DFT results

With r2SCAN, we obtain for Mo₂WTa₃ (P4/mmm) a resistivity from phonons at 300 K (in the basal plane) of 5.634 μΩ cm, a resistivity from phonons at 300 K (along c) of 7.058 μΩ cm, an electron-phonon coupling constant λ of 0.337 and an electrons' mean free path at 300 K of 13.13 nm.

Measurements on unstrained MgO (Fm-3m) find a band gap of 7.7 eV (approximate). With QSGW, we obtain for periclase (MgO) (uniaxial [110] strain of +1.6%, laterally clamped) a calculated band gap of 8.74 eV.

With PBEsol, we obtain for Nb₂W₅Ta (I4/mmm) an elastic constant C33 of 448.9 GPa, an elastic constant C44 of 99.99 GPa, a Poisson's ratio (Hill average) of 0.319, a longitudinal speed of sound in a polycrystal of 5.068 km/s, a transverse speed of sound in a polycrystal of 2.615 km/s and an elastic Debye temperature of 344.0 K.

Calculations on Hf₅C₂Ge₂Sn (R3m) with PBEsol yield a density of states within about 0.2 eV of the Fermi level of 0.509 states/eV per atom.

With PBEsol, we obtain for Lu₃K₃SeS₅ (P31m) a static dielectric constant of 12.5.

With LDA, we obtain for PdMn (Cmmm) (remark: not the ground state) a net magnetic moment of 2.07 μB per atom.

Calculations on GaZnCa₂ (Fm3̄m) with SCAN yield a formation energy of -0.38 eV per atom.

Calculations on IrPt (Pmmn) with HISS yield a calculated band gap of 0.00 eV.

With r2SCAN, we obtain for GaInV₁₀ (C2/m) (+2% biaxial strain parallel to (100)) a lattice constant a of 8.637 Å, a lattice constant b of 6.319 Å, a lattice constant c of 6.689 Å, a density of 6.736 g/cm³, a mean distance to the nearest neighbour of 2.543 Å and a shortest distance from Ga to its first shell of neighbours of 2.675 Å.

Calculations on AlGaHg₂ (C2/m) with HSE03 yield a lowest optical phonon at the zone centre (negative if imaginary) of 44.57 cm⁻¹.

Measurements on unstrained Rh3V (Pm-3m) find a volume of 13.66 Å³/atom (diffraction). Calculations on Rh₃V (Pm3̄m) (uniaxial strain ε = -1.5% along [111]) with r2SCAN yield a volume of 13.3 Å³ per atom.

With HSE06, we obtain for IrYP₂ (I4̄m2) a volume of 17.9 Å³ per atom.